First-principles data

orthorhombic ordered Sn0.25Si0.25Ge0.5 [Pmm2], Pb-for-Sn substitution (site 3 of 3), Pb doping level: 25% by HISS => theoretical largest gap near E_F 0.514 eV, theoretical HOMO-LUMO gap 0.514 eV
tetragonal BaMgIn3 [I-4m2] by DFT-LDA => theoretical band gap 0.0 eV
orthorhombic W3Ti5Si8 [Pmm2], neutral Si vacancy defect (site 2 of 4), supercell size: 32 atoms, reference: pure elements by r2SCAN meta-GGA => E_form 2.3 eV
tetragonal CaMg6VO8 [P4/mmm], neutral vanadium-on-Mg antisite (site 2 of 3), 32-atom host supercell by DFT-LDA (remark: doubtful: the moment doesn't fit the electron count, so bands are partly filled on this k-mesh) => total spin moment per cell 8.875 μ_B, highest spin magnetic moment among all atomic sites 3.031 μ_B
tetragonal Sc3RhNi2(110) slab [P4/mmm], film thickness 6.6 Å by DFT (PBEsol) => surface energy σ 1.6 J m-2
monoclinic Ti4TaAl5 [P2/m], neutral Ti-on-Al antisite (site 1 of 3), supercell size: 30 atoms, reference: pure elements by HSE06 hybrid DFT (remark: doubtful: it includes the strain energy of another functional's geometry) => E_form 1.1 eV
tetragonal CoPt3 [I4/mmm] by r2SCAN meta-GGA => density of states N(E) averaged over approximately E_F ± 0.2 eV 1.011 states/eV per atom, mean Fermi speed 3.210 10⁵ m/s, degree of spin polarisation around E_F -30.39 %, highest spin magnetic moment among all atomic sites 2.207 μ_B [expt.: CoPt3 (Pm-3m): ordered moment 1.64 μB (for Co, polarized neutron diffraction)]
tetragonal ordered SrCuSc0.75Al0.25N [I4mm] by SevenNet-0 (machine-learned potential) => mean atomic volume 20 A^3/atom
Na4Ca2Ge2ICl11 [P1], middle pair by DFT-LDA => theoretical largest gap near E_F 3.548 eV, theoretical HOMO-LUMO gap 3.548 eV
triclinic ordered CdSi0.5Ge0.5P1.5As0.5 [P1] by HSE06 hybrid DFT => mean atomic volume 22 A^3/atom
trigonal CaRh2O6 [P-31m], neutral Rh vacancy defect, supercell size: 27 atoms, reference: pure elements by r2SCAN meta-GGA (remark: doubtful) => E_form 6.3 eV
double perovskite calcium magnesium tungstate(010) slab, film thickness 5.6 Å by r2SCAN meta-GGA => electron affinity χ 2.0 eV